Compound & Symmetry & System & measured & Theory & Remark & Result \\
\hline
NbSiC2 & P63mc & - & - & r2SCAN & - & volume per atom 12.3 Å3/atom \\
Ta5Mo3 & Im-3m & - & - & r2SCAN & - & volume per atom 17.0 Å3/atom \\
2H-tungsten disulfide & P6$_{3}$/mmc & shear strain of +2.25% between the [0001] and [1$\bar{1}$00] directions & - & optB88-vdW & - & E$_{strain}$ 0.424 meV per atom; shear stress component 0.324 GPa \\
copper zinc silicon sulfide & Pc & biaxial ε$_{∥}$ = -1.5%, (001) plane & - & r2SCAN & - & E$_{strain}$ 4.061 meV per atom; avg. in-plane stress (+ = tension) -2.432 GPa \\
ZnAuLaSb$_{2}$ & P3m1 & - & - & r2SCAN & - & formation energy -0.69 eV per atom \\
Sb$_{2}$Se$_{2}$Te & R$\bar{3}$m & 1.5 GPa & Sb2Se2Te (R3m) at ambient pressure: volume 28.79 Å³/atom (diffraction) & r²SCAN+D3(BJ) & - & volume per atom 27.7 Å3/atom \\
CoNi4 & Immm & - & - & HISS & doubtful: the cell isn't fully relaxed & magnetic moment 1.18 μB per atom \\
Ag$_{2}$Ru$_{4}$WTa & C2/m & - & - & PET-MAD-S 1.6 (machine-learned potential) & - & VRH shear modulus G 101.7 GPa; Young's modulus (Voigt–Reuss–Hill average) 267.1 GPa; ν$_{VRH}$ 0.313; speed of sound (longitudinal, polycrystalline) 5.223 km/s; transverse sound velocity v$_{t}$ of the polycrystalline aggregate 2.723 km/s; elastic Debye temperature θ$_{D}$ 368.6 K \\
C$_{2}$NbMo$_{3}$ & P$\bar{3}$m1 & - & - & PET-MAD-S 1.6 (machine-learned potential) & - & elastic Debye temperature θ$_{D}$ 489.4 K \\
La2NiSi3 & Pmm2 & on the lattice of Sr2NiSi3 & - & MS-PBEl & - & density of electronic states g(E) within roughly 0.2 eV on either side of the Fermi level 0.620 states/eV per atom \\
CaRbSbBr$_{6}$ & P312 & - & - & MACE-MPA-0+D3(BJ) (machine-learned potential) & - & volume per atom 38.1 Å3/atom \\
2H-CuYO$_{2}$ & P6$_{3}$/mmc & biaxial ε$_{∥}$ = -0.8%, (10$\bar{1}$0) plane & - & r2SCAN & - & volume per atom 15.2 Å3/atom \\